First-principles data

Compound  Space group  System  Functional  Remark  Result  lab value
Zn<sub>3</sub>Lu<sub>4</sub>Ga  P4/mmm, no. 123  -  DFT (r2SCAN)  -  ρ 9.620 g cm⁻³; mean NN distance 2.999 Å; cell parameter a 3.466 Å; lattice parameter c 13.88 Å; average distance from the Zn site to its first coordination shell 3.154 Å  -
AlGa  R-3m, no. 166  -  DFT (PBEsol)  -  lowest optical-branch frequency at the BZ center (negative for an imaginary mode) 92.95 cm-1  -
B2 AgSc  Pm-3m  +1% biaxial strain in the (001) plane  DFT (PBEsol)  -  lowest optical-branch frequency at the BZ center (negative for an imaginary mode) 171.2 cm-1  -
NaSbS<sub>2</sub>  C2/c, no. 15  -  DFT (PBEsol)  -  heat of formation -0.70 eV atom⁻¹  -
BeZnPb<sub>2</sub>As<sub>4</sub>  Ama2, no. 40  -  MS1  doubtful: it includes the strain energy of another functional's geometry  heat of formation -0.04 eV atom⁻¹  -
Sc<sub>2</sub>BiSe  Pmmn, no. 59  -  optB86b-vdW  -  density of states within about 0.2 eV of the Fermi energy 0.497 states/eV per atom  -
stannite Cu2CdGeSe4  I-42m  -  hybrid DFT (HSE06)  -  threshold energy for strong absorption (10 per micrometer) 1.877 eV; reflectance (589 nm) 33.41 %; n at 589 nm 3.477; optical constant k at λ = 589 nm 0.917; n at 193 nm 2.140; optical constant k at λ = 193 nm 1.714  -
LuGaSn<sub>2</sub>  P4/nmm, no. 129  -  HISS  -  density of states within about 0.2 eV of the Fermi energy 0.295 states/eV per atom  -
Fe  Fm-3m, no. 225  +1% uniaxial strain parallel to [111]  DFT (PBEsol)  -  atomic volume 10.0 Å³/atom  unstrained Fe (Fm-3m): volume 11.58 Å³/atom (diffraction)
Mn3FePb2F12  C2  -  hybrid DFT (HSE06)  -  net magnetic moment μ 1.06 μB per atom  -
C<sub>34</sub>H<sub>26</sub>  P-1, no. 2  -  rVV10  without LO-TO splitting  highest optical phonon frequency at Γ 3118 cm-1  -
Ta<sub>2</sub>W<sub>3</sub>Ga  Cmmm, no. 65  -  PET-OMAD-S (machine-learned potential)  -  lowest optical-branch frequency at the BZ center (negative for an imaginary mode) 50.32 cm-1  -
Pb<sub>3</sub>O<sub>4</sub>  Pbam, no. 55  biaxially strained by +0.5% in the (001) plane  r2SCAN+rVV10  -  atomic volume 16.6 Å³/atom  unstrained Pb3O4 (P42/mbc): volume 18.20 Å³/atom (293 K, diffraction)
Pt<sub>5</sub>CuAl<sub>4</sub>  P4/mmm, no. 123  -  LAK  doubtful: it includes the strain energy of another functional's geometry  heat of formation -0.86 eV atom⁻¹  -
MgAu<sub>5</sub>Ag<sub>2</sub>  I4/mmm, no. 139  -  EAM (force field)  -  bulk modulus B 134 GPa  -
Ba<sub>3</sub>FeSn<sub>2</sub>O<sub>9</sub>  P-3m1, no. 164  external pressure of 10 GPa  sX-LDA  -  net magnetic moment μ 0.27 μB per atom  -
Sc<sub>4</sub>C<sub>2</sub>SbAs  P-6m2, no. 187  -  PET-MAD-S 1.6 (machine-learned potential)  -  lowest optical-branch frequency at the BZ center (negative for an imaginary mode) 62.67 cm-1  -
YbCl2  Pnnm  -  hybrid DFT (HSE06)  4f levels left out  calculated energy gap 6.92 eV  -
Ba2MgUO6  Fm-3m  +2% biaxial strain in the (111) plane  MGGAC  -  calculated energy gap 2.02 eV  -
Sr<sub>2</sub>HfTiSe<sub>6</sub>  P4mm, no. 99  external pressure of 0.5 GPa  PET-MAD-S 1.6 (machine-learned potential)  doubtful: it relaxed to a cell whose proportions differ from the given one's by over 8%  atomic volume 28.0 Å³/atom  -
Sr<sub>2</sub>Mg<sub>2</sub>SiGe  P4mm, no. 99  -  PET-OMAD-S (machine-learned potential)  -  atomic volume 25.3 Å³/atom  -
Zr4TaN4  I4/m  -  r2SCAN+rVV10  -  density of states within about 0.2 eV of the Fermi energy 0.281 states/eV per atom  -
TaNbB<sub>4</sub>  Pmmm, no. 47  -  hybrid DFT (HSE06)  -  calculated energy gap 0.00 eV  -
Rb<sub>2</sub>SrCdSb<sub>2</sub>  P-4m2, no. 115  -  MS2  doubtful  hole effective mass m<sub>h</sub>* harmonically averaged over directions 0.669 mₑ  -